DFT results

## cubic Hf₃Ag [#221]
PBE results
V/N: 20.8 Å³/atom

## monoclinic ordered SnGe₀.₅Si₁.₅N₄ [#6], +3.6% biaxial strain in the (001) plane
LDA results
calculated smallest direct gap: 2.024 eV

## Ni2Cu3 [C2/m], -3% uniaxial strain along [100]
r²SCAN results
energy difference ΔE with respect to the unstrained lattice: 8.557 meV per atom
σ (uniaxial, tension positive): -8.403 GPa

## α-BeCl₂ [#72]
PET-OMat-S+D3(BJ) (machine-learned potential) results
V/N: 21.9 Å³/atom
experimental value: volume 22.58 Å³/atom (diffraction)